First-principles data

compound & symmetry & system & method & remark & result & measured \\
\hline
TaW2VP4 & #187 & - & WC & - & density of states within about 0.2 eV of the Fermi level 0.474 states/eV per atom & - \\
SrZrAu2 & #123 & - & HSE06 hybrid DFT & - & lowest optical phonon at the zone centre (negative if imaginary) 64.59 cm⁻¹ & - \\
NaYSe2 & R-3m & - & PET-MAD-S 1.6 (machine-learned potential) & - & volume 25.6 Å³ per atom & - \\
Mg2BiN & R-3m & - & PET-OMat-S (machine-learned potential) & - & bulk modulus 69 GPa & - \\
Cu2TlAlSe4 & #121 & - & HSE06 hybrid DFT & - & volume 23.7 Å³ per atom & - \\
ordered YScSe1.5S0.5 & #6 & - & HISS & - & theoretical band gap 0.00 eV & - \\
NbTe2Br2 & #2 & - & M06-HF & - & theoretical smallest direct gap 6.008 eV & - \\
YAgP & #187 & - & HISS & - & bulk modulus 100 GPa & - \\
Ba3S2Se & #164 & in the Pb3S2Se lattice & B3LYP & - & theoretical band gap 3.00 eV & - \\
ordered Zr0.5Ti0.5CoCuIn & #115 & (110)-plane biaxial strain: +1.6% & DFT (PBEsol) & - & density of states within about 0.2 eV of the Fermi level 0.925 states/eV per atom; energy relative to the unstrained cell 4.012 meV/atom; mean in-plane stress, positive in tension 2.694 GPa & - \\
Si2Al & P4/mmm & - & SCAN & - & volume 15.3 Å³ per atom & - \\
TaPt5 & Cmmm & - & DFT (PBEsol) & - & density of states within about 0.2 eV of the Fermi level 0.732 states/eV per atom & - \\
Sc2Y3AlN6 & #65 & - & r2SCAN meta-GGA & - & volume 12.7 Å³ per atom & - \\
LiZnCl3 & #36 & - & HSE06+D3(BJ) & without LO-TO splitting & highest zone-center phonon frequency 339 cm⁻¹ & - \\
WRuCoNi & #47 & - & WC & - & density of states within about 0.2 eV of the Fermi level 0.673 states/eV per atom; mean Fermi velocity 2.885 10⁵ m/s; spin polarisation near the Fermi level -29.29 %; largest spin moment on one atom 0.612 μB & - \\
AuAgAl2 & #123 & - & r2SCAN meta-GGA & - & density of states within about 0.2 eV of the Fermi level 0.254 states/eV per atom; Drude plasma energy (mean over directions) 8.200 eV; Drude plasma energy (in the basal plane) 9.221 eV; Drude plasma energy (along c) 5.630 eV; resistivity times mean free path, ρλ (mean over directions) 9.843 10⁻¹⁶ Ω m²; resistivity times mean free path, ρλ (in the basal plane) 7.922 10⁻¹⁶ Ω m² & - \\
Zn2ScNO2 & #36 & in the Zn2GaNO2 lattice & DFT (PBEsol) & without LO-TO splitting & highest zone-center phonon frequency 656 cm⁻¹ & - \\
ordered TiVGe0.5Si0.5 & #99 & - & DFT (PBEsol) & - & Drude plasma energy (mean over directions) 3.666 eV; Drude plasma energy (in the basal plane) 4.023 eV; Drude plasma energy (along c) 2.820 eV; resistivity times mean free path, ρλ (mean over directions) 14.35 10⁻¹⁶ Ω m²; resistivity times mean free path, ρλ (in the basal plane) 12.50 10⁻¹⁶ Ω m²; resistivity times mean free path, ρλ (along c) 20.39 10⁻¹⁶ Ω m² & - \\
sodium lutetium sulfide & #166 & (0001)-plane biaxial strain: +3% & rev-vdW-DF2 & - & volume 22.3 Å³ per atom & unstrained NaLuS2 (R-3m): volume 21.49 Å³/atom (293 K, diffraction) \\
scandium digermanide & #63 & (001)-plane biaxial strain: -1% & DFT (PBEsol) & - & lowest optical phonon at the zone centre (negative if imaginary) 90.79 cm⁻¹ & - \\
Cs4AuCuAs2 & C2/m & at 2 GPa & r2SCAN meta-GGA & doubtful & mean electronic relative permittivity 6.766; long-wavelength refractive index (mean over directions) 2.601 & - \\
Al2NP & #31 & (001)-plane biaxial strain: -1.5% & PET-OMAD-S (machine-learned potential) & - & energy relative to the unstrained cell 5.790 meV/atom; mean in-plane stress, positive in tension -4.341 GPa & - \\
Ga3P2Sb & #119 & at p = 1.5 GPa & DD-PBE0 & - & theoretical smallest direct gap 0.938 eV & Ga3P2Sb (alloy, F-43m): band gap 1.7 eV (film, spectroscopic ellipsometry) \\
Sr2Ca2Zn2Bi3As & #8 & - & PBEsol+D3(BJ) & doubtful: it includes the strain energy of another functional's geometry & formation energy -0.78 eV per atom & - \\